tetragonal CaLaRu2Ga2 (P4mm, tetragonal) / r2SCAN / net magnetic moment: 0.00 μB per atom
fergusonite YNbO4 (C2/c, monoclinic) / r2SCAN / volume: 12.3 Å³ per atom [measured: volume = 12.22 Å³/atom (diffraction)]
L21 Co2ZrSn / r2SCAN / formation energy: -0.40 eV per atom
monoclinic AuInCl6 (C2, monoclinic), spin-paired calculation / r2SCAN+rVV10 / theoretical least direct gap: 1.45 eV
HfO2: polar orthorhombic HfO2 with 1 Al and 3 H added, and 1 Hf removed, structure be2026 / r2SCAN / energy from the start: -1.14 eV
tetragonal K2Tl2OBr2 (I4/mmm, tetragonal) / rev-vdW-DF2 / density: 4.82 g/cm³ / energy above competing phases: 160 meV/atom
Pd overlayer on Ir(111) (−1.5% applied strain) / RPBE with the computational hydrogen electrode / overpotential of oxygen reduction: 0.626 V
Sm4Mg3Co2 (P2/m) / r2SCAN / volume: 25.1 Å³ per atom
Li3Cu5Ge4O12 (P2/m) / HSE06 / theoretical least direct gap: 2.65 eV
monoclinic ZrSn3S6 (Pm, monoclinic) / r2SCAN+rVV10 / volume: 25.2 Å³ per atom
orthorhombic Th2VN3 (Immm, orthorhombic) / r2SCAN / largest atomic moment: 1.25 μB / magnetisation: 0.00 T / size of the spin polarisation at Fermi level: 0.0 % / lead of parallel spins over the best other order: -83.5 meV per magnetic atom
CaMg2Al20 (P3m1), interstitial H / r2SCAN / binding energy of one added H atom: -0.19 eV / volume that one added H atom takes up: 3.0 Å³ / change of the cell's net moment with one H atom added: 0.00 μB